Simulation summary

[r²SCAN] wurtzite-stannite Cu2MnGeSe4: calculated smallest direct band-gap energy Eg,dir = 0.58 eV [measured: band gap = 1.48 eV]
[r²SCAN] Zr6AlN (space group R-3), (0001) surface: E_vac − EF = 4.16 eV
[a search for surface states (r²SCAN)] tetragonal AgAl3As2Te2 (space group P-4m2): calculated energy depth to which empty surface states extend into the bandgap = 0.00 eV, calculated extent of occupied surface states into the band gap = 0.00 eV, calculated portion of the bandgap spanned by surface states = 0.00 eV
[r²SCAN+rVV10] hexagonal Sr2NiCu(0001) surface (space group P63/mmc), non-spin-polarized: surface energy = 0.36 J m-2
[r²SCAN] V2SiO4 (space group Fd-3m): G = 105 GPa, elastic modulus = 270 GPa
[r²SCAN] hexagonal CaZnSi(11-23) surface (space group P-6m2): surface energy = 1.05 J m-2
[r²SCAN] orthorhombic perovskite SmRhO3: mean atomic volume = 11.9 Å^3/atom [measured: volume = 11.81 Å³/atom (294 K, diffraction)]
[LDA] La2Pd2Ge (space group C2/c), compare: mixture: LDA equilibrium volume = 21.21 Å^3/atom, LDA-calculated formation enthalpy ΔHf at 0 K = -0.872 eV/atom
[r²SCAN] Heusler Cu2HfAl (space group Fm-3m), (100) surface: surface energy = 2.10 J m-2
[DD-RSH-CAM] cubic CaSiO3 perovskite (space group Pm-3m): calculated band gap = 7.40 eV
[r²SCANh] tetragonal KLa20Ag3S32 (space group I-4): net magnetic moment μ = 0.00 Bohr magnetons per atom
[r²SCAN+rVV10] tetragonal La2Sc2Ge2O (space group I4/mmm): bulk modulus B = 84 GPa
[the study of a defect in DD-RSH-CAM (with r²SCAN+rVV10's lattice and size correction)] monoclinic HgZn2Te3 (space group Cc), fluorine interstitial: donor level below the CBM (DD-RSH-CAM) = 1.61 eV, DD-RSH-CAM acceptor transition level of the defect relative to the valence band maximum = 0.20 eV, DD-RSH-CAM depth of the defect's deepest level from the nearer band edge = 0.20 eV
[r²SCAN] tetragonal Be2PbSiP4(105) surface (space group I-4): surface energy = 0.88 J m-2
[r²SCAN] Hg2GeO4 (space group Pnma): D_calc = 7.52 g cm⁻³, energy above the lowest-energy combination of other phases = 98 meV/atom, energy of cohesion = 3.22 eV/atom
[r²SCAN+U] BaCoTeO6 (space group P312), neutral O vacancy, O-rich: energy of formation = 1.36 eV
[r²SCAN] orthorhombic ZrNiGe(210) surface (space group Pnma), non-spin-polarized: E_vac − EF = 4.26 eV
[r²SCAN+U] clinopyroxene SrMnGe2O6: mean atomic volume = 13.1 Å^3/atom
[r²SCAN] orthorhombic LaMn2B6 (space group Immm), non-spin-polarized: mean atomic volume = 9.3 Å^3/atom
[HSE] monoclinic tristrontium tellurate (space group P21/c): calculated smallest direct band-gap energy Eg,dir = 5.33 eV
[r²SCAN] Mg2RuSi2 (space group C2/m): average vacancy-set energy = 1.50 eV
[r²SCAN] Hf16Mo16C31S (space group R3m), no spin: mean atomic volume = 11.5 Å^3/atom
[r²SCAN] tetragonal GdCuSb2(103) surface (space group P4/nmm): E_vac − EF = 4.23 eV
[r²SCAN+rVV10] Bi3InSn2Se8 (space group C2/m): net magnetic moment μ = 0.00 Bohr magnetons per atom
[r²SCAN+rVV10] WAlGe (space group P3212) (remark: 49% if the elements aren't told apart): fractional area of the dominant set of symmetry-equivalent faces on the Wulff polyhedron = 26 %
[TASK] NaErTi2O6 (space group Pmn21) (remark: 4f levels left out): calculated difference between the minimum direct gap and the fundamental gap with the TASK functional = 0.08 eV
[r²SCAN] Ca3Pb2O7 (space group Cmc21): D_calc = 6.32 g cm⁻³, energy above the lowest-energy combination of other phases = 43 meV/atom, energy of cohesion = 4.80 eV/atom
[r²SCAN+rVV10] orthorhombic ScInS3 (space group Cmc21), neutral indium vacancy, In-rich: energy of formation = 4.62 eV
[r²SCAN] tetragonal Nb8Os (space group I4/mmm): D_calc = 9.87 g cm⁻³, energy above the lowest-energy combination of other phases = 12 meV/atom, energy of cohesion = 6.76 eV/atom, DOS at EF = 0.93 per eV per atom
[r²SCAN] Ba2CaMoO6 (space group Fm-3m), (100) surface: surface energy = 1.00 J m-2
[r²SCAN] monoclinic YZrO3(11-1) surface (space group C2) (remark: may be polar): surface energy = 1.17 J m-2
[r²SCAN] Ag2BeGeS4 (space group I-42m), (110) surface: ionisation energy = 6.10 eV